1. rhombohedral Hf1 S8 Sn3 in R-3m, no. 166, on the lattice of TiSn3S8: DD-r2SCANH calculated band gap 1.8 eV
2. PbGe9Si2 in P3m1: GFN1-xTB (tight binding) DOS near EF (about ±0.4 eV) 0.159 states/eV per atom
3. Sc2Se3 in Pnma: DFT-HSE06 largest Se–ligand distance in the first coordination shell 3.089 angstrom
4. monoclinic Ag1 Pd1 Zn3 in C2/c, no. 15: PET-OMat-S (machine-learned potential) lowest zone-center optical phonon frequency (negative if imaginary) 26.71 cm^-1
5. tetragonal In2 Se4 Zn1 in P-42m, no. 111, +2% biaxial strain in the (001) plane, other dimensions held: vdW-DF3-opt1 calculated band gap 0.7 eV; vs observed: unstrained In2 Se4 Zn1 (I-4): band gap = 1.82 eV
6. rhombohedral Fe1 Ti2 V3 in R-3m, no. 166: MS1 DOS near EF (about ±0.4 eV) 1.021 states/eV per atom
7. tetragonal Au2 Mg1 Sc1 in P4/mmm, no. 123: PET-OMat-S (machine-learned potential) (remark: without LO-TO splitting) highest-frequency Γ mode without LO–TO splitting 240 cm^-1
8. trigonal C8 Si5 Ti3 in P3m1, no. 156: DFT-r2SCAN (remark: without LO-TO splitting) highest-frequency Γ mode without LO–TO splitting 881 cm^-1
9. tetragonal Hf1 Ni1 Pt2 in I4/mmm, no. 139: DFT-PBEsol average volume per atom 15 Å^3/atom
10. tetragonal In1 Sb1 in P4/nmm, no. 129: rVV10 lowest zone-center optical phonon frequency (negative if imaginary) 44.71 cm^-1
11. wurtzite GaN: vdW-DF3-opt2 average volume per atom 12 Å^3/atom; vs observed: volume = 11.52 Å³/atom (diffraction)
12. orthorhombic Mg3 O4 Zn1 in Cmmm, no. 65, at 2 GPa: mBJ calculated band gap 5.4 eV
13. tetragonal Pd6 Sb1 Zr1 in P4/mmm, no. 123: LDA (VWN) DOS near EF (about ±0.2 eV) 0.480 states/eV per atom
14. trigonal Ag1 Cu2 Ru3 in P3m1, no. 156, on the lattice of Ru3Ir2Ag: DFT-HSE06 calculated band gap 0.0 eV
15. hexagonal Ge1 Mg4 Pt2 Sn1 in P-6m2, no. 187: LAK (remark: doubtful: it includes the strain energy of another functional's geometry) ΔHf -0.5 eV atom⁻¹
16. rhombohedral Ag3 Nb1 Se1 Te3 in R3m, no. 160, on the lattice of K3NbSeTe3: WC calculated band gap 1.1 eV
17. Ti3Se2S4 in C2/m, at 1 GPa: HSE06+D3(BJ) average volume per atom 18 Å^3/atom
18. monoclinic Ba2 O9 V3 in P21, no. 4, -0.5% biaxial strain in the (001) plane: HSE12 average volume per atom 15 Å^3/atom; vs observed: unstrained Ba2 O9 V3 (P21): volume = 14.70 Å³/atom (diffraction)
19. tetragonal Ag2 Cd1 Ge1 S4 in I-4, no. 82, on the lattice of Ag2ZnGeS4: vdW-DF2 calculated band gap 0.5 eV; vs observed: unstrained Ag2 Cd1 Ge1 S4 (orthorhombic): band gap = 2.32 eV
20. Ag2CaSnS4 in I-42m: MS0 average volume per atom 26 Å^3/atom
21. trigonal Cd2 Mg1 S3 in P-3m1, no. 164, +4.5% biaxial strain in the (0001) plane: RS-DDH calculated band gap 1.8 eV
22. Mg5ZnS3Se3 in R3: r2SCAN+rVV10+SOC ΔHf -1.4 eV atom⁻¹
23. BeTe in P42/mnm, +1% uniaxial strain along [110]: r2SCAN+D4 static dielectric constant 8
24. R-Nb2O5: DFT-r2SCAN lowest zone-center optical phonon frequency (negative if imaginary) 125.2 cm^-1, relative permittivity εr (electronic contribution, averaged over directions) 4.715, orientationally averaged refractive index in the long-wavelength limit 2.171; vs observed: Nb2O5 (B, C2/c): refractive index = 2.64 (at 632.8 nm)